Simulation summary

Task: estimate the DFT (r2SCAN) result for ordered PdS₀.₅Se₀.₅ in P4̄m2, No. 115.
Answer: enthalpy of formation -0.41 eV per atom

Q: What does PET-MAD-S 1.6+D3(BJ) (machine-learned potential) give for RbAgC2 in P4/mmm?
A: The elastic stiffness constant C44 is 2.07 GPa and the Hill-averaged Poisson ratio is 0.301.

Task: estimate the vdW-DF3-opt2 result for Cd2SnS3 in C2/c (remark: doubtful: it includes the strain energy of another functional's geometry).
Answer: energy relative to the Immm ordering -9.872 meV per atom

Q: What does DFT (r2SCAN) give for BaZnMnO4 in Fmm2 (remark: doubtful)?
A: The directionally averaged hole effective mass (harmonic mean) is 1.485 m_0.

Task: estimate the DFT (r2SCAN) result for Co1 Li1 N1 in Pmn2₁, No. 31 (biaxially strained by +4.5% in the (010) plane, cell otherwise fixed).
Answer: R at 589 nm 58.89 %, n(589 nm) 2.889, k at 589 nm 3.603, n(193 nm) 1.497 and k at 193 nm 1.643

Task: estimate the DFT (r2SCAN) result for Cu1 O7 Sc4 in C2/m, No. 12.
Answer: average first-shell bond length around the Sc site 2.175 Å

Task: estimate the MGGAC result for Ir3 V2 Zn1 in P4/mmm, No. 123.
Answer: density of states within about 0.4 eV of the Fermi energy 0.812 states/eV per atom

Task: estimate the hybrid DFT (HSE06) result for Y8Au in P-62m (remark: doubtful: it includes the strain energy of another functional's geometry).
Answer: enthalpy of formation -0.22 eV per atom

Task: estimate the DFT (r2SCAN) result for Na1 Nb1 S2 in P6̄m2, No. 187 (-2% (0001) biaxial strain).
Answer: directionally averaged hole effective mass (harmonic mean) 0.695 m_0, total energy per atom referenced to zero strain 9.808 meV per atom and average in-plane normal stress (+ tensile, − compressive) -4.500 GPa

Q: What does DFT-PBEsol give for tin(II) telluride in Pnma, No. 62?
A: The average volume per atom is 30.2 Å³/atom.
Measurements on SnTe (Fm-3m) find a volume of 31.45 Å³/atom (diffraction).

Task: estimate the OFR2 result for Ba2SnBi2 in Immm (remark: doubtful: it includes the strain energy of another functional's geometry).
Answer: enthalpy of formation -0.80 eV per atom

Task: estimate the HSE03 result for Pb5 S2 Se1 Te2 in I4mm, No. 107 (at 2 gigapascals).
Answer: theoretical energy gap 0.56 eV